How well do first-principles methods describe RbGaH2 (Pnma)?

Volume. Calculations give 20.67 Å³/atom with PBE, 19.88 Å³/atom with r²SCAN and 20.5 Å³/atom with HSE06. In the lab it is 19.94 Å³/atom (298 K, diffraction).